| compound | symmetry | case | expt. | functional | remark | result |
|---|---|---|---|---|---|---|
| Ta2CoAl3 | R-3m | at 2.5 GPa | - | HSE06 hybrid DFT | - | volume 14 Å³ per atom |
| strontium monoaluminate (SrAl2O4) | Pnma | - | - | DFT (PBEsol) | - | static dielectric constant 13 |
| orthorhombic silicon(IV) sulfide | - | +1.8% shear strain between [100] and [010] | - | r2SCAN+D3(BJ) | - | energy relative to the unstrained cell 0.276 meV/atom; shear stress 0.202 GPa |
| IrTeCl | P3m1 | - | - | DFT-LDA | - | lowest optical phonon at the zone centre (negative if imaginary) 167.2 cm⁻¹ |
| MgHg2Zn3O6 | P3m1 | - | - | HSE06 hybrid DFT | - | electron effective mass 0.19 electron masses |
| 2H delafossite silver aluminium oxide | - | +1% biaxial strain in the (0001) plane | unstrained AgAlO2 (P63/mmc): volume = 11.09 Å³/atom (diffraction) | OFR2 | - | volume 11 Å³ per atom |
| Ba2ScAuO4 | P4/mmm | - | - | MACE-MPA-0 (machine-learned potential) | - | volume 18 Å³ per atom |
| MgRuGa | I4mm | - | - | r2SCAN meta-GGA | - | bulk modulus 99 GPa |
| LiCuGa2Se3S | P1 | - | - | HSE06 hybrid DFT | - | highest zone-centre vibration of the computed cell 384.9 cm⁻¹; energy of mixing from LiCuGa2Se4 and LiCuGa2S4 in the I-4 structure 3.578 meV/atom |
| MgRhZn | Amm2 | +3% biaxial strain in the (100) plane | - | HSE06 hybrid DFT | - | calculated band gap 0.0 eV |
| Li2MgZnBi2 | P-4m2 | - | - | r2SCAN meta-GGA | - | volume 25 Å³ per atom |
| CdPb2HgSTe3 | Pm | - | - | HSE06 hybrid DFT | doubtful: the cell and its end members may not have kept one structure | energy of mixing from Cd3HgSTe3 and Pb3HgSTe3 in the Pm structure 24.80 meV/atom |
| PtAl4Ge | P4/mmm | - | - | mBEEF | - | volume 18 Å³ per atom |
| LiIr | P-6m2 | - | - | OFR2 | - | resistivity times mean free path, ρλ (along c) 878.4 10⁻¹⁶ Ω m² |
| KNaSe | P4/nmm | - | - | r2SCAN meta-GGA | - | formation energy -1.3 eV per atom |
| β-beryllium monoxide | - | - | BeO (P63mc): static permittivity = 6.5 (ceramic, at 1 MHz) | DFT (PBEsol) | - | static dielectric constant 7 |